First-principles data

Crystal; Symmetry; Case; Method; Result; experimental value
ordered Cd₀.₅Zn₀.₅S; P-4m2; -; PBEsol; "a-axis length 3.933 Å; lattice constant c 5.656 Å; calculated density 4.592 g/cm3; nearest-neighbor distance averaged over all atoms 2.382 Å"; -
parascandolaite (KMgF₃); -; -; PBEsol; "a-axis length 3.984 Å; calculated density 3.160 g/cm3; nearest-neighbor distance averaged over all atoms 2.157 Å; average bond length from Mg to its 6 closest atoms 1.992 Å"; a = 3.973 Å (perovskite), density 3.15 g/cm³ (perovskite, single crystal, 293 K, bulk density)
SrGaGeH; P3m1; +1% biaxial strain in the (0001) plane; PBEsol; "a-axis length 4.240 Å; lattice constant c 4.825 Å; calculated density 5.106 g/cm3; nearest-neighbor distance averaged over all atoms 2.121 Å; smallest first-neighbour distance of gallium 1.745 Å; longest Ga–X distance (X = first-shell neighbor) 1.745 Å"; -
ScAg2Al; Fm-3m; -; PBEsol; "a-axis length 6.512 Å; calculated density 6.920 g/cm3; nearest-neighbor distance averaged over all atoms 2.820 Å"; a = 6.564 Å
L12 ScAl₃; Pm-3m; 10 GPa; PBEsol; "a-axis length 3.950 Å; calculated density 3.391 g/cm3; nearest-neighbor distance averaged over all atoms 2.793 Å; smallest first-neighbour distance of scandium 2.793 Å; longest Sc–X distance (X = first-shell neighbor) 2.793 Å; relative volume variation -8.678 %"; "ScAl3 (L12, Pm-3m) at ambient pressure: a = 4.106 Å; ScAl3 (Pm-3m) at ambient pressure: density 3.032 g/cm³ (X-ray density)"
cubic antiperovskite Ca₃NSb; -; biaxially strained by -2% in the (111) plane; PBEsol; "a-axis length 4.761 Å; calculated density 3.941 g/cm3; nearest-neighbor distance averaged over all atoms 2.571 Å; smallest first-neighbour distance of calcium 2.381 Å; longest Ca–X distance (X = first-shell neighbor) 2.381 Å; lattice strain perpendicular to the (111) planes 0.874 %"; unstrained Ca3NSb (cubic antiperovskite, Pm-3m): a = 4.854 Å
rocksalt KCl; -; -; PBEsol; "a-axis length 6.223 Å; calculated density 2.055 g/cm3; nearest-neighbor distance averaged over all atoms 3.111 Å; average bond length from K to its 6 closest atoms 3.111 Å"; a = 6.291 Å (rock salt), density 1.98 g/cm³ (specific gravity)
MgAgAs-type ScAuSn; -; -; PBEsol; "a-axis length 6.419 Å; calculated density 9.056 g/cm3; nearest-neighbor distance averaged over all atoms 2.780 Å"; a = 6.419 Å (X-ray diffraction)
alpha-Li₂O; -; biaxially strained by +1.2% in the (111) plane; PBEsol; "a-axis length 4.612 Å; calculated density 2.023 g/cm3; nearest-neighbor distance averaged over all atoms 1.974 Å; smallest first-neighbour distance of oxygen 1.974 Å; longest O–X distance (X = first-shell neighbor) 2.005 Å; lattice strain perpendicular to the (111) planes -0.659 %"; "unstrained Li2O (Fm-3m): density 2.013 g/cm³ (given as specific gravity); unstrained Li2O (antifluorite, Fm-3m): a = 4.628 Å"
Al; Fm-3m; -; PBEsol; "a-axis length 4.018 Å; calculated density 2.762 g/cm3; nearest-neighbor distance averaged over all atoms 2.841 Å; average bond length from Al to its 12 closest atoms 2.841 Å"; a = 4.05 Å (99.5% purity), density 2.7 g/cm³ (cast)
ordered Cd₀.₅Hg₀.₅S; P-4m2; -; PBEsol; "a-axis length 4.151 Å; lattice constant c 5.841 Å; calculated density 6.223 g/cm3; nearest-neighbor distance averaged over all atoms 2.532 Å"; -
wurtzite BeO; P6₃mc; -; PBEsol; "a-axis length 2.696 Å; lattice constant c 4.378 Å; calculated density 3.014 g/cm3; nearest-neighbor distance averaged over all atoms 1.646 Å; shortest Be nearest-neighbor distance 1.646 Å"; a = 2.698, c = 4.377 Å (bromellite (zincite type), 299 K, X-ray diffraction), density 3.03 g/cm³ (wurtzite)
InAl₂P₂Sb; I-4m2; -; PBEsol; "a-axis length 4.120 Å; lattice constant c 17.54 Å; calculated density 3.934 g/cm3; nearest-neighbor distance averaged over all atoms 2.472 Å"; -
antifluorite Li₂Te; -; -; PBEsol; "a-axis length 6.448 Å; calculated density 3.506 g/cm3; nearest-neighbor distance averaged over all atoms 2.792 Å; smallest first-neighbour distance of tellurium 2.792 Å; longest Te–X distance (X = first-shell neighbor) 2.792 Å"; a = 6.517 Å (antifluorite), density 3.39 g/cm³ (fluorite, X-ray)
body-centered cubic V; -; 16 GPa; PBEsol; "a-axis length 2.889 Å; calculated density 7.013 g/cm3; nearest-neighbor distance averaged over all atoms 2.502 Å; smallest first-neighbour distance of vanadium 2.502 Å; longest V–X distance (X = first-shell neighbor) 2.502 Å; relative volume variation -6.916 %"; V (Im-3m) at ambient pressure: a = 3.026 Å (300 K, diffraction), density 6.1 g/cm³ (293 K)
B3 AlAs; -; +1.5% uniaxial deformation along [111]; PBEsol; "a-axis length 5.696 Å; calculated density 3.663 g/cm3; nearest-neighbor distance averaged over all atoms 2.463 Å; smallest first-neighbour distance of aluminum 2.463 Å; longest Al–X distance (X = first-shell neighbor) 2.479 Å; mean transverse strain ε_trans -0.308 %"; "unstrained AlAs (F-43m): density 3.73 g/cm³ (300 K); unstrained AlAs (sphalerite, F-43m): a = 5.662 Å (298 K)"